Calculated properties

hexagonal GeSc₆Sn₂ in P6̄2m | r²SCAN | atomic volume 23 Å3/atom
Tm4Ni13C4 in Cmmm | r²SCAN | atomic volume 12 Å3/atom
triclinic Li₄O₅Re in P1̄ | r²SCAN | atomic volume 9 Å3/atom
tetragonal As₂Ba₄P in I4̄2d | r²SCAN+rVV10 | atomic volume 34 Å3/atom
monoclinic Cs₂F₂I₄U in C2/m | r²SCAN+U | atomic volume 43 Å3/atom
orthorhombic Br₂Cl₂CuRb₂ in Cmce | r²SCAN+U+rVV10 | atomic volume 30 Å3/atom; vs observed: volume = 30.52 Å³/atom (diffraction)
monoclinic FeH₃C₄PO₄ in Cc | r²SCAN+rVV10 | atomic volume 13 Å3/atom; vs observed: volume = 14.06 Å³/atom (123 K, diffraction)
orthorhombic AlB₄Sc in Pbam | r²SCAN | atomic volume 9 Å3/atom
monoclinic Ni₃PtSi₄ in P2₁/m | r²SCAN | atomic volume 13 Å3/atom
rhombohedral AcCsS₂ in R3̄m | r²SCAN+rVV10 | atomic volume 35 Å3/atom
K3Yb(SO4)3 in Cc | r²SCAN | atomic volume 15 Å3/atom; vs observed: volume = 14.90 Å³/atom (diffraction)
orthorhombic Ba₂F₈Tl in Imm2 | r²SCAN | atomic volume 15 Å3/atom
monoclinic Ag₂In₃Sr in C2/m | r²SCAN | atomic volume 25 Å3/atom
orthorhombic NbV₃W₂ in Cmmm | r²SCAN | atomic volume 15 Å3/atom
monoclinic Ag₃GeS₂Se₂ in C2 | r²SCAN | atomic volume 24 Å3/atom
rhombohedral I₈In₃K₃Pb in R3̄m | r²SCAN+rVV10 | atomic volume 45 Å3/atom